Computed values

We ran DFT-PBE on Co2RuNi [P-6m2] (remark: not the ground state) and found that its unscreened plasma frequency along c is 4.441 eV, its ρ_0λ averaged over transport directions is 5.862 10⁻¹⁶ Ω m², its ab-plane ρ × λ is 5.080 10⁻¹⁶ Ω m² and its (ρλ)_c is 8.476 10⁻¹⁶ Ω m².
When ZrRuN2 [R-3m] (P = 10 GPa) is calculated with DFT-PBE, the volume is 10.3 Å3/atom.
When Fe7Pt8Pd [Cmmm] is calculated with DFT-PBEsol, the density ρ is 15.71 g/cc, the mean distance to the closest neighbouring atom is 2.637 Å, the a is 10.78 Å, the unit cell dimension b is 14.98 Å, the c lattice constant is 2.694 Å and the avg. NN distance at the Pd site (12 neighbors) is 2.726 Å.
When LaAgOS (lanthanum silver oxysulfide) [P3m1] (+1.6% (0001) biaxial strain) is calculated with HSE06@PBE, the calculated bandgap energy is 1.41 eV.
When Mg3ZnO4 [C2/m] is calculated with PET-OMat-S (machine-learned potential), the volume is 9.8 Å3/atom.
We ran DFT (r2SCAN) on ZnCd2Hg3S3Te3 [Cm] (+1% (001) biaxial strain) and found that its longest Te–neighbour distance in the first coordination sphere is 2.832 Å and its relative change in the (001) interplanar spacing is -0.788 %.
We ran DFT (r2SCAN) on Pb2GeGa5 [P3m1] (cell parameters taken from Sn2GeGa5) (remark: doubtful) and found that its density of electronic states g(E) within roughly 0.2 eV on either side of the Fermi level is 0.352 states/eV per atom.
When Mg3Zn5O8 [C2] is calculated with vdW-DF2, the heat of formation is -2.23 eV per atom.
When ReWS4 [P-3m1] is calculated with PBE+D3(BJ), the volume is 17.2 Å3/atom.
We ran DFT-PBE on KSrN [P4_2/mmc] and found that its heat of formation is 0.33 eV per atom.
When beta-quartz silica is calculated with TPSS (remark: doubtful), the reciprocal of the direction-averaged inverse hole effective mass is 2.963 m₀.
We ran PBE+D3(BJ) on TaWS4 [P-6m2] and found that its volume is 18.1 Å3/atom.
When IrGa (Pm-3m) is measured, the volume is 13.55 Å³/atom (diffraction). When CsCl-type IrGa [Pm-3m] is calculated with DFT-PBEsol, the volume is 13.9 Å3/atom.
We ran AM05 on Ti2CoCu [P4/mmm] and found that its density of electronic states g(E) within roughly 0.2 eV on either side of the Fermi level is 1.138 states/eV per atom and its average electron speed at the Fermi level is 2.778 10⁵ m/s.
When LuRu3C [Pm-3m] (+2.4% biaxial strain in the (110) plane) is calculated with DFT (r2SCAN), the density of electronic states g(E) within roughly 0.2 eV on either side of the Fermi level is 0.615 states/eV per atom, the total energy per atom referenced to zero strain is 22.30 meV atom⁻¹ and the avg. in-plane stress (+ = tension) is 10.26 GPa.
We ran SevenNet-0 (machine-learned potential) on Co7Ge4 [P-6m2] (+0.5% (0001) biaxial strain) and found that its total energy per atom referenced to zero strain is 0.534 meV atom⁻¹ and its avg. in-plane stress (+ = tension) is 1.365 GPa.
When YTaC2 [R-3m] is calculated with PET-MAD-S 1.6 (machine-learned potential), the bulk elastic modulus is 188 GPa.
We ran HSE06@PBE on B4N3P [R-3m] and found that its calculated bandgap energy is 3.65 eV.
When Mg2TiSiO6 [R3] is calculated with WC, the reciprocal of the direction-averaged inverse hole effective mass is 1.578 m₀.
We ran HSE06@PBE on InGaS2 [P-6m2] and found that its calculated bandgap energy is 1.78 eV.
We ran DFT-PBEsol on CaTiAsBr [Pmm2] and found that its heat of formation is -0.84 eV per atom.
We ran DFT-PBE on Pb3ZrTi2O9 [Pm] (+2.4% (001) biaxial strain) (remark: doubtful) and found that its m_e* is 1.04 m₀.
We ran DFT-PBE on Sn3SeTe2 [P-3m1] (-2.25% (0001) biaxial strain) (remark: without LO-TO splitting) and found that its highest phonon wavenumber at q = 0 (without LO–TO splitting) is 141 cm⁻¹.
We ran DFT-PBE on B4AlSbAs4 [Cm] (+4.5% shear strain between [010] and [001]) and found that its mean distance to the closest neighbouring atom is 2.137 Å, its shortest B–neighbor distance in the first coordination shell is 2.083 Å and its longest B–neighbour distance in the first coordination sphere is 2.304 Å.